- WC-type VN (P-6m2): CHGNet 0.3.0 (machine-learned potential) average volume per atom 8.6 Å3/atom [measured: VN (Fm-3m): volume 8.77 Å³/atom (diffraction)]
- FePd (R-3m, No. 166): EAM (force field) average volume per atom 13.3 Å3/atom